EAM (force field) predicts that PtAu in P4/mmm has a V/N of 16.1 Å^3/atom. PBE gives the (010) face of monoclinic cobalt monoaluminide in C2/m, monoclinic (t$_{film}$ = 3.9 Å) an average nearest-neighbour interatomic distance of 2.404 Å, a film thickness measured between the outermost atomic centers of 2.388 Å and a closest atom–atom distance of 2.323 Å. vdW-DF-C09 predicts that a neutral vacancy on the Si sublattice (site 3 of 3) in rhombohedral ordered Ge$_{0.125}$Si$_{0.875}$ in R3, rhombohedral (Si-rich limit, 32-atom supercell) (remark: doubtful: it includes the strain energy of another functional's geometry) has a formation enthalpy of 1.28 eV. WC predicts that B substituting for N in Zr3CN2 in I4/mmm (1 in 10) has an electronic DOS in a window of about ±0.4 eV centered on the Fermi energy of 0.253 states/eV per atom. LDA predicts that an ultrathin sheet of CdI2-type iron diiodide (4 monolayers) has a magnetic moment of 1.33 Bohr magnetons per atom. r2SCAN gives the (001) face of rock-salt yttrium monobismuthide in Fm-3m, cubic (t$_{film}$ = 18.7 Å) a calculated band-gap energy of 0.00 eV. Experiment gives bulk YBi (Fm-3m) a band gap of 0 eV (metallic, no gap). HSE06@PBE gives orthorhombic CaF$_{4}$Hg in Cmmm, orthorhombic a calculated lowest direct bandgap of 4.598 eV. PBEsol predicts that AlCdZr2Ni4In2 in Amm2 has a crystallographic density D$_{x}$ of 8.077 g/cm3, an average nearest-neighbour interatomic distance of 2.558 Å, a lattice parameter a of 3.393 Å, a lattice parameter b of 9.847 Å, a unit-cell edge length c of 9.675 Å and an average distance from Cd to its 6 nearest neighbors of 2.711 Å. MS2 predicts that monoclinic magnesium metavanadate in C2/m, monoclinic (remark: doubtful: it includes the strain energy of another functional's geometry) has a ΔH$_{f}$ of -2.52 eV per atom. When MgV2O6 (C2/m) is measured, the formation enthalpy is -2208.3 kJ/mol (298 K). PBE gives Nb5Si3 in P63/mcm a lattice parameter a of 7.565 Å and a unit-cell edge length c of 5.273 Å. Experiment gives Nb5Si3 (P63/mcm) a = 7.521, c = 5.238 Å (hexagonal, stabilized by carbon, nitrogen and boron). MACE-MPA-0 (machine-learned potential) gives a neutral vacancy on the As sublattice in zinc-blende gallium monoarsenide (Ga-rich limit, 32-atom supercell) a formation enthalpy of 1.86 eV. PBEsol predicts that hexagonal N$_{2}$SZr$_{2}$ in P6$_{3}$/mmc, hexagonal has a lattice parameter a of 3.594 Å and a unit-cell edge length c of 12.71 Å. Experimentally, N2SZr2 (P63/mmc) has a = 3.611, c = 12.818 Å (diffraction). PBEsol gives Sn on the Sb site (next to 6 Sb) in rhombohedral BiSb$_{3}$ in R3m, rhombohedral (on 1 of 21 sublattice sites) a substitution energy E$_{sub}$ of -0.06 eV. PBE gives the (010) face of monoclinic NbO$_{5}$V in Cm, monoclinic (t$_{film}$ = 5.5 Å) a conduction band minimum below the vacuum level of 4.57 eV. HSE06+D3(BJ)-ATM predicts that HgMg5S4Se2 in Cm has a calculated band-gap energy of 2.53 eV. PBE gives the (010) face of orthorhombic ordered PtGe$_{0.5}$Si$_{0.5}$ in Pmc2$_{1}$, orthorhombic (t$_{film}$ = 18.3 Å) an electronic DOS in a window of about ±0.2 eV centered on the Fermi energy of 0.382 states/eV per atom. SevenNet-l3i5 (machine-learned potential) gives a neutral vacancy on the Ir sublattice in rutile-type iridium(IV) oxide (Ir-rich limit, 24-atom supercell) a formation enthalpy of 3.08 eV. PBE gives ZnInGaTe4 in I-4 an orientationally averaged effective hole mass (harmonic average) of 0.196 mₑ, a Hill shear modulus of 16.11 GPa, a Young's modulus (Voigt–Reuss–Hill average) of 40.23 GPa, a single-crystal elastic constant C11 of 41.76 GPa, a single-crystal elastic constant C12 of 23.08 GPa and a single-crystal elastic constant C13 of 17.73 GPa. MACE-MPA-0 (machine-learned potential) gives ZnCdIn4O8 in F-43m a Hill shear modulus of 49.42 GPa, a Young's modulus (Voigt–Reuss–Hill average) of 131.6 GPa, a largest normal-mode wavenumber at the simulation cell's Brillouin-zone center of 596.1 cm^-1 and a formation energy referenced to the Fd-3m phases of CdIn$_{2}$O$_{4}$ and ZnIn$_{2}$O$_{4}$ of 7.820 meV atom⁻¹. PBE predicts that the (110) surface of CrFe2Al in Fm-3m (4.0 Å film) (remark: doubtful: it includes the strain energy of another functional's geometry) has a surface energy per unit area of 2.31 J m-2. PBE gives a neutral vacancy on the Te sublattice in cubic Br$_{6}$CsRbTe in F-43m, cubic (36-atom supercell, referenced to the pure elements) a formation enthalpy of 3.76 eV. LDA predicts that tetragonal ordered Si$_{0.5}$Ge$_{0.5}$C in P-4m2, tetragonal has a V/N of 10.8 Å^3/atom. PBE gives scheelite-type barium tungsten oxide in I4$_{1}$/a, tetragonal a lattice parameter a of 5.700 Å, a unit-cell edge length c of 12.90 Å, a crystallographic density D$_{x}$ of 6.104 g/cm3, an average nearest-neighbour interatomic distance of 1.966 Å and a closest atom–atom distance of 1.803 Å. Experimentally, BaWO4 (I41/a) has a = 5.64, c = 12.689 Å (tetragonal) and a density of 6.4 g/cm³ (tetragonal). PBE gives monoclinic ordered Zr$_{0.25}$Ti$_{0.75}$N in C2/m, monoclinic a closest atom–atom distance of 2.077 Å. PBEsol predicts that rhombohedral HgN$_{2}$Sn in R3m, rhombohedral has a lattice parameter a of 3.570 Å, a unit-cell edge length c of 17.67 Å, a crystallographic density D$_{x}$ of 8.873 g/cm3, an average nearest-neighbour interatomic distance of 2.108 Å and a closest atom–atom distance of 2.021 Å. PBE+D3(BJ) predicts that an ultrathin sheet of 2H beta-gallium monoselenide (1-layer slab) has an energy of cleavage of 0.30 J m-2. PET-OMat-S (machine-learned potential) predicts that a neutral Sb-on-Te antisite (3-fold site) in a sheet of AsSbSTe2 (under +1.6% of biaxial strain in its plane, 35-atom cell, from the pure elements) has a formation enthalpy of 0.06 eV. rVV10 predicts that rock-salt scandium monocarbide has a V/N of 13.0 Å^3/atom. PBE gives the (100) face of epsilon-Cu$_{3}$Sn in Pmmn, orthorhombic (t$_{film}$ = 6.4 Å) an E$_{vac}$ − E$_{F}$ of 4.45 eV. HSE06 gives rhombohedral ordered PbSe$_{0.5}$Te$_{0.5}$ in R-3m, rhombohedral a calculated band-gap energy of 0.89 eV. When PbSe0.5Te0.5 (alloy, Fm-3m) is measured, the band gap is 0.3 eV (300 K, optical gap). MACE-MPA-0 (machine-learned potential) gives Al2Ga2MgZnO8 in Imm2 a transverse elastic wave velocity in the polycrystal of 4.186 km/s and a θ$_{D}$^el of 640.2 K. WC predicts that the (0001) surface of Tl6TeO6 in R-3 (11.2 Å film) has a conduction band minimum below the vacuum level of 2.59 eV.